{"formula": "Sn2Ge2SSe3", "sg": "Pm", "case": "+3% biaxial strain in the (001) plane", "xc": "optB88-vdW", "direction-averaged hole mass mh (harmonic mean) [m0]": 0.546}
{"formula": "paraelectric lithium niobate", "xc": "DFT (PBE)", "cell volume per atom [Å³ per atom]": 10.9, "observed": "volume 10.29 Å³/atom (diffraction)"}
{"formula": "KYHf2O6", "sg": "Fm-3m, #225", "case": "lattice fixed to that of KLaHf2O6", "xc": "r2SCAN meta-GGA", "calculated direct band gap [eV]": 3.025}
{"formula": "lutetium fluoride", "sg": "P-3c1, #165", "case": "under uniaxial strain of +3.6% in the [0001] direction, other dimensions fixed", "xc": "DFT (PBEsol)", "remark": "doubtful", "direction-averaged hole mass mh (harmonic mean) [m0]": 2.977, "E_strain [meV per atom]": 9.428}